Q: What does r2SCAN give for Pd7InBi2 (space group I4/mmm)?
A: The cell volume per atom is 18.8 Å³ per atom.

Task: estimate the r2SCAN result for Pd12GaBi3 (space group P4/mmm).
Answer: cell volume per atom 16.6 Å³ per atom

Task: estimate the r2SCAN result for Ba2SiO2S2 (space group P21/m).
Answer: cell volume per atom 22.1 Å³ per atom

Q: What does r2SCAN+U give for NaNiF4 (space group P21/c)?
A: The cell volume per atom is 11.9 Å³ per atom.

Task: estimate the r2SCAN+U result for Tl3SrNi2F9 (space group P-3m1).
Answer: cell volume per atom 15.8 Å³ per atom

Task: estimate the r2SCAN result for FePt (space group I41/amd).
Answer: cell volume per atom 14.0 Å³ per atom
In experiments on FePt (P4/mmm), the volume is 13.80 Å³/atom (diffraction).

Q: What does r2SCAN+rVV10 give for C16H12N6S4Zn (space group P-1)?
A: The cell volume per atom is 12.1 Å³ per atom.

Task: estimate the r2SCAN+rVV10 result for C19H17NS (space group P-1).
Answer: cell volume per atom 9.4 Å³ per atom

Task: estimate the r2SCAN+rVV10 result for K3Y3SnS8 (space group R-3m).
Answer: cell volume per atom 26.7 Å³ per atom

Q: What does r2SCAN+rVV10 give for Cs3ScPu2Te6 (space group C2/m)?
A: The cell volume per atom is 39.1 Å³ per atom.

Q: What does r2SCAN give for KCe(NH2)4 (space group C2/c)?
A: The cell volume per atom is 11.9 Å³ per atom.

Task: estimate the r2SCAN result for LaPdPt2 (space group R-3m).
Answer: cell volume per atom 19.3 Å³ per atom

Q: What does r2SCAN+U+rVV10 give for TlPuTiCl6 (space group C2/c)?
A: The cell volume per atom is 30.3 Å³ per atom.

Q: What does r2SCAN+rVV10 give for CaPb2P2 (space group P63/mmc)?
A: The cell volume per atom is 29.6 Å³ per atom.

Q: What does r2SCAN+U give for MgIn2VO6 (space group P1)?
A: The cell volume per atom is 11.2 Å³ per atom.

Task: estimate the r2SCAN result for SrPd2Sb (space group Pnma).
Answer: cell volume per atom 22.6 Å³ per atom